r²SCAN gives Rb₂Na₂Pb₄SbAs₃ [#8] (+2% biaxial strain in the (001) plane, other dimensions held) a calculated band gap Eg of 0.46 eV.
GGA-PBEsol predicts that Fe4Ga5Si3 [C2] has a calculated band gap Eg of 0.00 eV.
OFR2 predicts that spinel cadmium aluminate [#227] (at 4 GPa) has a calculated band gap Eg of 2.96 eV.
GGA-PBEsol gives GST124 [#166] (+1.5% biaxial strain in the (0001) plane) a calculated band gap Eg of 0.00 eV.
r2SCANh predicts that Nb₃TeI₇ [#156] (-1.6% uniaxial strain along [11-20]) has a calculated band gap Eg of 1.15 eV.
GGA-PBEsol gives TaRhNi₄ [#216] (+1% biaxial strain in the (111) plane) a calculated band gap Eg of 0.00 eV.
AM05 gives AlYAg₂ [#225] a calculated band gap Eg of 0.00 eV.
TASK predicts that C₁₂H₂₄N₂Se₂ [#2] has a calculated band gap Eg of 1.93 eV.
HSE06 gives TiRuO₃ [#161] a calculated band gap Eg of 1.40 eV.
r2SCAN+rVV10 gives trigonal GST-147 (+4.5% shear strain between [11-20] and [1-100]) (remark: doubtful: the gap is so narrow that the bands may be crossed or inverted) a calculated band gap Eg of 0.13 eV. Experiment gives GeSb4Te7 (amorphous) an optical gap of 0.5 eV (film, optical transmission).
HSE06 predicts that Rh₂Pt₇ [#69] (on the lattice of Co2Pt7) has a calculated band gap Eg of 0.00 eV.
RS-DDH predicts that C₆H₄F₄Br₂P₂ [#2] (at 4.5 GPa) has a calculated band gap Eg of 4.00 eV.
DD-r2SCANH gives Ag₃AuCd₂O₈ [#2] a calculated band gap Eg of 1.96 eV.
r2SCAN+D3(BJ) gives Mg₂CdI₆ [#12] a calculated band gap Eg of 2.89 eV.
evGW0@r2SCAN gives BTe₃O₃F₁₅ [#176] a calculated band gap Eg of 9.67 eV.
HISS predicts that Ta₂MoWSi₂C₆ [#8] (+2.4% biaxial strain in the (001) plane, other dimensions held) has a calculated band gap Eg of 0.00 eV.
GGA-PBEsol predicts that yttrium oxytelluride [#139] (+2% biaxial strain in the (110) plane, other dimensions held) has a calculated band gap Eg of 0.98 eV.
rev-vdW-DF2 predicts that Cs₂SnGeI₆ [#160] (+2% uniaxial strain along [11-20], other dimensions held) has a calculated band gap Eg of 0.39 eV. Measurements on Cs2SnGeI6 (alloy, R3m) find a band gap of 1.5 eV (film, optical absorption).
HSE06 predicts that molybdenum phosphide [#109] has a calculated band gap Eg of 0.00 eV. Measurements on MoP (P-6m2) find a band gap of 0 eV (a metal, no gap).
r²SCAN predicts that Mg3Cd3S4Se2 [P3m1] (on the lattice of Mg3Zn3S4Se2) has a calculated band gap Eg of 2.17 eV.
HSE06+D3(BJ) predicts that Ca2TeSeS2 [Pm] (on the lattice of Ba2TeSeS2) has a calculated band gap Eg of 1.86 eV.
TASK predicts that Cd₃S₂Te [#8] (P1 order) has a calculated band gap Eg of 1.83 eV.
HSEsol predicts that IrCuAl₂ [#67] (-0.8% uniaxial strain along [010]) has a calculated band gap Eg of 0.00 eV.
r²SCAN gives Sr₂MgPd₄Sb₃ [#115] (+3.6% biaxial strain in the (100) plane, other dimensions held) a calculated band gap Eg of 0.00 eV.
HSE06 gives TiNb [#25] (remark: doubtful: it relaxed to a cell whose proportions differ from the given one's by over 8%) a calculated band gap Eg of 0.00 eV.
HSE06 predicts that Li₂MgI₄ [#74] has a calculated band gap Eg of 3.28 eV.
AM05 predicts that beta-CuCNS [R3m] has a calculated band gap Eg of 2.12 eV. Measurements on it find an optical gap of 3.6 eV (β, p-type, absorption edge at 345 nm, diffuse reflectance).
r2SCAN+D3(BJ) predicts that Y₂CAt₂ [#164] has a calculated band gap Eg of 0.44 eV.
PBEsol+DMFT predicts that Cu2CrSiSe4 [Pmn21] (+2.4% biaxial strain in the (100) plane) has a calculated band gap Eg of 0.00 eV.
PBEsol+DMFT gives NbW₂S₃Se₃ [#156] a calculated band gap Eg of 0.00 eV.
r2SCAN+rVV10 gives CaBaTi₂O₆ [#99] (on the lattice of CaPbTi2O6) a calculated band gap Eg of 2.20 eV.
PBEsol0 gives C₃₆H₃₂O₄ [#2] (at 3 GPa) a calculated band gap Eg of 4.80 eV.